Calculated properties

When ZnCdSSe (space group Pm) (+2% uniaxial strain along [010]) is calculated with r²SCAN, the lattice parameter a is 7.038 angstrom, the cell parameter along the b axis is 4.134 angstrom, the lattice parameter c is 7.046 angstrom, the density is 4.969 g/cm³, the avg. NN distance rNN is 2.436 angstrom and the smallest first-neighbour distance of cadmium is 2.535 angstrom.
When a two-dimensional crystal of In5GaS6 is calculated with r²SCAN, the avg. NN distance rNN is 2.474 angstrom, the thickness between the outermost atoms is 5.217 angstrom, the lattice parameter a is 3.826 angstrom, the cell parameter along the b axis is 19.93 angstrom and the average distance from the S site to its 3 nearest neighbors is 2.496 angstrom.
We ran GGA-PBEsol on In2GaPAs2 (space group No. 8) (-1% uniaxial deformation along [001]) and found that its lattice parameter a is 18.16 angstrom, its cell parameter along the b axis is 4.156 angstrom, its lattice parameter c is 8.232 angstrom, its density is 5.270 g/cm³, its avg. NN distance rNN is 2.472 angstrom and its smallest first-neighbour distance of arsenic is 2.455 angstrom.
When FeYAsS (space group No. 129) (FM state) is calculated with GGA-PBE, the volume is 19.8 A^3/atom.
When TaW5N6 (space group No. 156) is calculated with r²SCAN, the volume is 12.0 A^3/atom.
We ran r²SCAN on InGa2AlO6 (space group No. 8) (+1% uniaxial deformation along [010]) (remark: doubtful: it includes the strain energy of another functional's geometry) and found that its total energy per atom referenced to zero strain is 1.206 meV/atom.
We ran GGA-PBE on AgCuAl4 (space group No. 123) and found that its electronic density of states near the Fermi level (within about 0.2 eV) is 0.327 states/eV per atom.
When CaAuAs (space group No. 194) is calculated with MACE-MPA-0 (machine-learned potential), the formation enthalpy is -0.87 eV atom⁻¹.
When SnSi5Ge6 (space group No. 25) (-1.5% uniaxial deformation along [010]) is calculated with PBE0@PBE, the theoretical direct gap Eg,dir is 1.480 eV.
When rhombohedral yttrium oxyfluoride (space group No. 166) (starting from the R-3m structure) is calculated with DFT-LDA (remark: doubtful: it includes the strain energy of another functional's geometry), the total energy with respect to the P4/nmm structure is -22.40 meV/atom.
We ran HSE06@PBE on Zn2CdO3 (space group Cmc21) and found that its theoretical E_gap is 1.83 eV.
We ran r²SCAN on TiMoCo6 (space group P4/mmm) (remark: doubtful: it includes the strain energy of another functional's geometry) and found that its formation enthalpy is 0.01 eV atom⁻¹.
We ran SevenNet-0 (machine-learned potential) on Li2TaSbO6 (space group No. 146) ((11-20)-plane biaxial strain: +1.2%) and found that its volume is 11.0 A^3/atom.
When CdSn2ZnO4 (space group No. 99) is calculated with PBE+D3(BJ), the theoretical E_gap is 1.06 eV.
When Al2AsSb (space group No. 115) is calculated with GGA-PBE, the C33 is 88.51 GPa, the C44 is 42.29 GPa, the Poisson's ratio (Voigt–Reuss–Hill average) is 0.255, the theoretical Vickers hardness (Hv, empirical model) is 5.067 GPa, the polycrystalline longitudinal sound velocity is 5.117 km s⁻¹ and the speed of sound (shear waves, polycrystal) is 2.934 km s⁻¹.
When KLuS2 (potassium lutetium sulfide) (space group No. 166) ((10-10)-plane biaxial strain: +3%) is calculated with DFT-LDA, the volume is 23.9 A^3/atom. In the lab, unstrained KLuS2 (R-3m) shows a volume of 24.61 Å³/atom (301 K, diffraction).
When Mo4SSe7 (space group No. 156) is calculated with DFT-LDA, the conduction-band effective mass is 0.59 mₑ.
When Ge6SSe2Te3 (space group No. 5) ((001) biaxial strain, ε∥ = +1%, ε⊥ = 0) is calculated with GGA-PBE, the total energy per atom referenced to zero strain is 0.896 meV/atom and the mean in-plane stress σ∥ (positive = tensile) is 0.732 GPa.
When CdZnTiSe4 (space group No. 82) is calculated with GGA-PBEsol, the theoretical E_gap is 0.76 eV.
We ran GGA-PBE on TaMoIrCo5 (space group No. 38) ((001)-plane biaxial strain: +1%) and found that its electronic density of states near the Fermi level (within about 0.2 eV) is 0.804 states/eV per atom, its spin polarization around the Fermi energy is 8.47 %, its largest on-site spin moment is 0.718 μ_B, its total energy per atom referenced to zero strain is 3.405 meV/atom and its mean in-plane stress σ∥ (positive = tensile) is 4.695 GPa.
We ran GGA-PBEsol on La2RuAlO6 (space group No. 87) ((001)-plane biaxial strain: -1%) and found that its lattice parameter a is 5.363 angstrom, its lattice parameter c is 7.879 angstrom, its density is 7.355 g/cm³, its avg. NN distance rNN is 2.011 angstrom, its smallest first-neighbour distance of aluminum is 1.865 angstrom and its longest Al–neighbour distance in the first coordination sphere is 1.911 angstrom.
We ran r²SCAN+rVV10 on Fe5Co3 (space group No. 229) and found that its electronic density of states near the Fermi level (within about 0.2 eV) is 0.234 states/eV per atom, its spin polarization around the Fermi energy is 11.87 % and its largest on-site spin moment is 2.852 μ_B.
When GaAlAs2 (space group No. 8) ((001)-plane biaxial strain: +2%) is calculated with r²SCAN, the volume is 23.4 A^3/atom.
We ran DFT-LDA on PbGeP2 (space group P3m1) (-1.2% biaxial strain in the (0001) plane) and found that its theoretical E_gap is 0.00 eV.